| compound | space group | system | theory | remark | calculated band gap [eV] | experimental value |
|---|---|---|---|---|---|---|
| inverse spinel MgIn2S4 | Imma | - | hybrid DFT (HSE06) | - | 2.0 | - |
| perovskite ScCrO3 | - | - | hybrid DFT (HSE06) | - | 4.3 | - |
| tetragonal CaMg2F6 | P42/mnm | - | GW (G₀W₀@r²SCAN) | - | 12.0 | - |
| ScAl7N8 | Cm | - | hybrid DFT (HSE06) | - | 5.4 | - |
| AgNpSe2 | P21/c | - | hybrid DFT (HSE06) | - | 1.4 | - |
| orthorhombic La2CoO4 | Cmce | - | r²SCAN+U | - | 2.5 | - |
| YMn2O5 | Pbam | - | hybrid DFT (HSE06) | - | 3.0 | optical gap 1.21 eV |
| rhombohedral ZnCr3(SO4)6 | R3 | - | hybrid DFT (HSE06) | - | 1.5 | - |
| orthorhombic Y2BeO4 | Pnma | - | hybrid DFT (HSE06) | - | 5.8 | - |
| trigonal Pr4Ge2I3 | P-3m1 | - | rev-vdW-DF2 | 4f levels left out | 0.0 | - |
| monoclinic CaHfGeO5 | C2/c | - | DD-r²SCANH with spin-orbit coupling | - | 7.1 | - |
| tetragonal Mn2CoB2 | P4/mbm | - | DFT (r2SCAN) | - | 0.0 | - |
| monoclinic NaYMgWO6 | P21 | - | DFT (r2SCAN) | - | 4.0 | - |
| ZrCuSiAs-type LaMnAsO | P4/nmm | - | hybrid DFT (HSE06) | - | 1.7 | band gap 1.07 eV (tetragonal, ceramic, DC resistivity) |
| ThRu2P2 | Pnma | - | HSE06+D3 | - | 0.6 | - |
| monoclinic MgHg2Cd2Te5 | Cm | - | an optimally tuned hybrid with spin-orbit coupling | - | 1.1 | - |
| CaMg2N2 | P-3m1 | - | evGW0 | - | 4.0 | band gap 3.25 eV (powder, optical reflectance) |
| cubic MgTi4O8 | F-43m | - | DFT (r2SCAN) | - | 0.0 | - |
| monoclinic Hf5N2 | C2/c | - | DFT (r2SCAN) | - | 0.0 | - |
| rhombohedral In2SbP | R3m | - | hybrid DFT (HSE06) | - | 0.0 | - |
| β-HfB2O5 | - | - | r²SCAN0 | - | 7.4 | - |
| Sc3SbTe3 | I4132 | - | hybrid DFT (HSE06) | without spin-orbit coupling | 0.1 | - |
| orthorhombic Dy4ZnS2 | Cmcm | - | DFT (r2SCAN) | 4f levels left out | 0.0 | - |
| monoclinic K2CN2 | C2/m | - | hybrid DFT (HSE06) | - | 4.7 | - |
| rhombohedral Mg2InSbO6 | R3 | - | hybrid DFT (HSE06) | - | 4.1 | - |
| Ag2Ga2Se3S | C2 | - | r²SCANh | - | 1.7 | - |
| rhombohedral Mg2MnGa6 | R-3m | - | DFT (r2SCAN) | - | 0.0 | - |
| tetragonal CaAg2O4 | I41/a | - | DFT (r2SCAN) | - | 1.3 | - |
| arsenopyrite-type RhP2 | P21/c | start: r²SCAN | GW (G₀W₀@r²SCAN) | - | 0.9 | optical gap 1.0 eV (powder, 298 K, approximate, diffuse reflectance) |
| hexagonal MoIr3 | P63/mmc | - | DFT (r2SCAN) | - | 0.0 | - |
| tetragonal CuInSiS4 | I-4 | - | hybrid DFT (HSE06) | - | 2.8 | - |
| monoclinic MgTeO4 | P2/c | - | DFT (r2SCAN) | - | 2.5 | - |